First-principles data

[MS-B86bl] CaPbZr₂O₆ (space group Imm2): heat of formation = -2.8 eV/atom
[r²SCAN] MoRu₂Ag (space group P4/mmm): average DOS within approximately ±0.2 eV of the Fermi level = 1.227 states/eV per atom, average vF = 3.943 10⁵ m/s, unscreened plasma energy averaged over polarisation directions = 6.705 eV, free-carrier plasma energy in the ab plane = 7.502 eV, c-axis Drude plasma frequency = 4.724 eV, (ρλ)_avg over directions = 5.548 10⁻¹⁶ Ω m²
[HSE12s] MnFeAl₂ (space group Fm3̄m): average volume per atom = 15 Å³ per atom
[GFN1-xTB (tight binding)] Sn2PbSi5 (space group P-42m), -2.25% uniaxial strain along [001]: energy difference ΔE with respect to the unstrained lattice = 2.039 meV/atom, axial stress under uniaxial loading (tensile positive) = -1.041 GPa
[PBEsol+D3(BJ)] Zn₂SnSiN₄ (space group I4̄), (001) in-plane biaxial strain of +1%: calculated direct gap Eg,dir = 1.538 eV
[LAK] SrGe3Si (space group I4mm): heat of formation = 0.0 eV/atom
[PBEsol] Hf₂CGe (space group R3m): (ρλ)_avg over directions = 11.87 10⁻¹⁶ Ω m², product of resistivity and electron mean free path in the ab plane = 10.36 10⁻¹⁶ Ω m², out-of-plane (c-axis) ρλ product = 16.75 10⁻¹⁶ Ω m², Poisson's ratio νH in the Hill approximation = 0.236, longitudinal sound speed in the polycrystalline material = 5.040 km/s, polycrystalline transverse sound velocity = 2.963 km/s
[r²SCAN] LiCu2N2 (space group I4/mmm): average volume per atom = 9 Å³ per atom
[PBEsol] Ba₃SrAsSbBr₂ (space group Pm): average volume per atom = 38 Å³ per atom
[PBEsol] Ti4ZnInC2 (space group P-6m2) (remark: without LO-TO splitting): highest phonon wavenumber at q = 0 (without LO–TO splitting) = 652 cm-1
[PBEsol] Ca₂CuO₃ (space group Immm), (100) in-plane biaxial strain of -2%: min. optical phonon freq. at Γ (imag. as negative) = 169.6 cm-1
[PBEsol] Pb₂TiNbO₆ (space group P4/mmm): C33 = 334.1 GPa, C44 = 61.54 GPa, Poisson's ratio νH in the Hill approximation = 0.322, longitudinal sound speed in the polycrystalline material = 5.858 km/s, polycrystalline transverse sound velocity = 3.000 km/s, ΘD (elastic) = 429.5 K
[PBEsol] Bi₄O₂S₂TeSe (space group Cm) (remark: doubtful: it includes the strain energy of another functional's geometry): heat of formation = -0.6 eV/atom
[PBEsol] BaRu2Sn (space group R-3m): compression modulus = 81 GPa
[GW (G₀W₀@r2SCAN)] Sr2NBr (space group R3m), on the lattice of Ca2NBr: calculated band gap = 3.0 eV
[PET-OMAD-S (machine-learned potential)] CuZn₂Ga (space group Pmm2): min. optical phonon freq. at Γ (imag. as negative) = 74.63 cm-1
[MACE-MPA-0 (machine-learned potential)] Tl2PdCl3Br (space group Amm2), +1.6% uniaxial strain along [001], other dimensions held: energy difference ΔE with respect to the unstrained lattice = 0.417 meV/atom, axial stress under uniaxial loading (tensile positive) = 0.246 GPa
[HSE06] MnFe₂Si (space group Fm3̄m), (110) in-plane biaxial strain of +0.8%: net magnetic moment μ = 2.2 μ_B/atom; vs experimental value: unstrained MnFe2Si (Fm-3m): saturation moment per atom = 0.4625 μB (2 K, spontaneous magnetization)
[revTPSS] TaFeIrAl (space group F4̄3m): heat of formation = -0.6 eV/atom
[PET-OMat-S (machine-learned potential)] Nb₂CrZn (space group P4/mmm), in the Nb₂MoZn lattice (remark: without LO-TO splitting): highest phonon wavenumber at q = 0 (without LO–TO splitting) = 247 cm-1
[WC] wurtzite CdS (space group P6₃mc), uniaxial [11̄00] strain of -2.25%: calculated direct gap Eg,dir = 0.937 eV; vs experimental value: unstrained CdS (P63mc): band gap = 2.4 eV (bulk)
[AM05] InAl₃N₂As₂ (space group P3m1), (112̄0) in-plane biaxial strain of +1%: average DOS within approximately ±0.2 eV of the Fermi level = 0.093 states/eV per atom
[HSE06] KPt₂Se₃ (space group R3̄m): heat of formation = -0.8 eV/atom
[r²SCAN] anatase TiO2 (space group I41/amd): a-axis length = 3.778 Å, cell length c = 9.584 Å, volumetric mass density = 3.878 g/cm³, avg. NN distance rNN = 1.933 Å, min. Ti–1NN distance = 1.933 Å, maximum first-shell bond length around titanium = 1.986 Å; vs experimental value: a = 3.784, c = 9.515 Å (anatase), density = 3.899 g/cm³ (anatase, 299 K, X-ray cell volume)
[r²SCAN] Sr₂NaLaIr (space group P4/mmm), in the Sr₂CaLaIr lattice: avg. NN distance rNN = 3.133 Å, average Na-site bond length (12 nearest neighbors) = 4.161 Å
[r²SCAN] Sc2Al3 (space group P4/m): bulk resistivity at room temperature = 36 uOhm cm
[r²SCAN] CuNb₂Sb₃ (space group P4̄m2), +1.5% [001] uniaxial strain, lateral dimensions fixed (remark: without LO-TO splitting): highest phonon wavenumber at q = 0 (without LO–TO splitting) = 214 cm-1
[r2SCAN+D3(BJ)] HfSnSe₂Te₂ (space group P3̄m1), -3.6% [0001] uniaxial strain, lateral dimensions fixed: average DOS within approximately ±0.2 eV of the Fermi level = 0.138 states/eV per atom, energy difference ΔE with respect to the unstrained lattice = 4.507 meV/atom, axial stress under uniaxial loading (tensile positive) = -1.526 GPa
[r²SCAN] w-BN (space group P63mc): direction-averaged lattice contribution to the thermal conductivity at 300 K = 657.0 W/mK, κL perpendicular to c at 300 K = 670.1 W/mK, c-axis phonon thermal conductivity κph at T = 300 K = 630.6 W/mK, average lattice thermal conductivity of the isotopically pure crystal at 300 K = 1297 W/mK; vs experimental value: BN (P63/mmc): thermal conductivity = 3.3 W/(m K) (along c, 295 K, thermoreflectance); BN (cubic, F-43m): thermal conductivity = 740 W/(m K) (296 K); BN (h-BN, P63/mmc): thermal conductivity = 602 W/(m K) (in the basal plane, 298 K, trilayer, uncertainty 247)
[r²SCAN] CdPb₃Te₄ (space group Pmm2): orientationally averaged effective hole mass (harmonic average) = 0.120 m_e
[WC] NiPtF₆ (space group R3̄), (101̄0) in-plane biaxial strain of +1.5%: maximum local spin moment = 1.651 μB
[PBEsol] LaRu (space group P63/mmc): average volume per atom = 25 Å³ per atom